Calculated properties

InAlPSb (space group P21/m), +2% (001) biaxial strain / HSE06 / volume per atom: 23.3 Å^3/atom
hexagonal WC (space group P-6m2), uniaxial [1-100] strain of -1.2% / r²SCAN+SOC / volume per atom: 10.3 Å^3/atom [experimental value: unstrained WC (P-6m2): volume 10.32 Å³/atom (diffraction)]
YAl2 (space group Fd-3m) / MACE-MPA-0 (machine-learned potential) / volume per atom: 20.4 Å^3/atom
InBiSe2 (space group C2/c) / GGA-PBEsol / volume per atom: 27.8 Å^3/atom
chalcopyrite AgAlS2, +2% (100) biaxial strain / GGA-PBEsol / volume per atom: 21.0 Å^3/atom [experimental value: unstrained AgAlS2 (I-42d): volume 20.80 Å³/atom (diffraction)]
Ag2AuCu5 (space group Cmmm) / MACE-MPA-0 (machine-learned potential) / volume per atom: 14.4 Å^3/atom
MoCrPt6 (space group P4/mmm) / GGA-PBEsol / volume per atom: 14.8 Å^3/atom
Zr4PtIn2Ga (space group I4mm) / PET-MAD-S 1.6 (machine-learned potential) / volume per atom: 20.2 Å^3/atom
Fe3CoAl4 (space group P4/mmm), at 8 GPa / GGA-PBEsol / volume per atom: 11.0 Å^3/atom
Pd6SiC2 (space group P-6) / r²SCAN / volume per atom: 12.9 Å^3/atom
LiHg2TlTe4 (space group C2) / GGA-PBEsol / volume per atom: 33.9 Å^3/atom
Ta4Pt5Pd (space group P4/mmm) / PBEsol+SOC / volume per atom: 15.7 Å^3/atom